Computed values

| formula | space group | case | method | remark | result | measured |
|---|---|---|---|---|---|---|
| VMoN2 | P-6m2, no. 187 | on the lattice of NbMoN2 | revTPSS | - | calculated electronic band gap 0.00 eV | - |
| rock-salt YAs | - | - | PBEsol | - | cell volume per atom 23.7 Å³/atom | volume = 24.21 Å³/atom (diffraction) |
| Ti6TaVC4 | Cm, no. 8 | at 3 GPa | SevenNet-0 (machine-learned potential) | - | cell volume per atom 12.9 Å³/atom | - |
| ordered AlAs0.75Sb0.25 | Pmm2, no. 25 | - | GFN1-xTB (tight binding) | - | lowest zone-centre optic mode frequency (negative when imaginary) -32.76 cm⁻¹ | - |
| Ge2OF5 | C2/m, no. 12 | - | SevenNet-0 (machine-learned potential) | without LO-TO splitting | highest-frequency Γ mode without LO–TO splitting 745 cm⁻¹ | - |
| Sc2NbSbO8 | Cm | - | r²SCAN | - | lowest zone-centre optic mode frequency (negative when imaginary) 75.41 cm⁻¹; relative permittivity εr (electronic contribution, averaged over directions) 3.993; polarization-averaged long-wavelength refractive index 1.998 | - |
| vacancy-ordered double perovskite Cs2PtCl6 | Fm-3m | - | PBEsol | without LO-TO splitting | highest-frequency Γ mode without LO–TO splitting 334 cm⁻¹ | highest zone-centre phonon = 335 cm⁻¹ (powder, Raman) |
| LaCeO3 | P3m1 | - | PBEsol | - | highest spin moment of any atom 0.840 μ_B | - |
| ordered NaPbCl1.5I1.5 | P-4m2, no. 115 | at 0.5 GPa | LDA | - | calculated direct band gap 1.861 eV | - |
| LaSnAlTiO6 | F-43m, no. 216 | - | PBEsol | - | calculated direct band gap 2.132 eV | - |
| ordered MoSe1.5Te0.5 | P3m1, no. 156 | +1% uniaxial strain along [11-20], other dimensions held | PBE+D3(BJ) | doubtful | CBM effective mass 0.53 m_e | - |
| ordered Sr0.5Ca0.5TiO3 | I-42m, no. 121 | -3.6% biaxial strain in the (001) plane | rigid-ion Morse (force field) | - | cell volume per atom 11.3 Å³/atom | - |
| BaSc2B2O7 | R32 | - | PBEsol | - | E_form -3.03 eV atom⁻¹ | - |
| Cd4Be3SeTe6 | R3m, no. 160 | - | PBE | - | CBM effective mass 0.13 m_e | - |
| ordered Ge0.25Si0.75O2 | P3, no. 143 | at 6 GPa | HSE06@PBE | - | calculated direct band gap 7.023 eV | - |
| Ca3SnTi2O9 | Cmmm | - | MACE-MPA-0 (machine-learned potential) | - | cell volume per atom 12.3 Å³/atom | - |
| SnAsSe3 | - | sheet, +4.8% uniaxial strain in its plane, at right angles to a shortest lattice vector | LDA | - | ionization potential (IP) 5.35 eV | - |
| Ag4PdCuSn2 | Pm, no. 6 | +1.5% biaxial strain in the (001) plane, other dimensions held | PBEsol | - | calculated electronic band gap 0.00 eV | - |
| ordered YTa0.5Nb0.5O4 | P2, no. 3 | - | MACE-MPA-0 (machine-learned potential) | without LO-TO splitting | highest-frequency Γ mode without LO–TO splitting 766 cm⁻¹ | - |
| FeCoGeSi | P21, no. 4 | +1% biaxial strain in the (001) plane | PET-OMat-S (machine-learned potential) | - | energy difference ΔE with respect to the unstrained lattice 2.132 meV per atom; average in-plane stress (tensile positive) 2.875 GPa | - |
| Sn2S3Se | P-3m1 | on the lattice of Mo2S3Se | r2SCAN+rVV10 | - | calculated electronic band gap 0.00 eV | - |
| TaTiN2 | P-6m2 | - | PBE | - | E_form -1.29 eV atom⁻¹ | - |
| Na2MoO4 | Fd-3m, no. 227 | -0.75% biaxial strain in the (111) plane | PBE | without LO-TO splitting | highest-frequency Γ mode without LO–TO splitting 873 cm⁻¹ | unstrained Na2MoO4 (cubic spinel, Fd-3m): highest zone-centre phonon = 888 cm⁻¹ (powder, 300 K, Raman spectroscopy) |
| marcasite-type FeSe2 | Pnnm, no. 58 | - | PBE+D3(BJ) | - | ΘD (elastic) 481.2 K | Debye temperature = 366 K (calorimetric, low-temperature limit) |